Calculated properties

## YFI$_{2}$ [No. 194], (11$\bar{2}$0) biaxial strain, ε = -3%
MS-B86bl results
calculated direct band gap: 2.803 eV

## FrRbK$_{2}$OCl$_{2}$ [No. 107]
r2SCAN results
calculated direct band gap: 1.321 eV

## CuSc$_{3}$N$_{2}$S$_{2}$ [No. 115], at the lattice parameters of CuIn$_{3}$N$_{2}$S$_{2}$
r2SCAN results
calculated direct band gap: 1.082 eV

## Sr$_{6}$HfO$_{8}$ [No. 225]
OFR2 results
calculated direct band gap: 3.707 eV

## B3 zinc monoxide, shear strain of +1.12% between the [001] and [110] directions
HSE12 results
calculated direct band gap: 2.863 eV
measured: unstrained ZnO (zinc blende, F-43m): band gap 3.27 eV

## RbZnSb [No. 194]
RS-DDH+SOC results
calculated direct band gap: 0.906 eV

## RbTlIn$_{2}$Cl$_{4}$ [No. 10], (010) biaxial strain, ε = +2.4%
PBEsol results
calculated direct band gap: 1.922 eV

## BaHgSe$_{2}$ [No. 38], ε = +2% along [100], all other strain components zero
EV93 results
calculated direct band gap: 1.577 eV
measured: unstrained BaHgSe2 (Pmc21): band gap 1.56 eV (optical diffuse reflectance spectroscopy)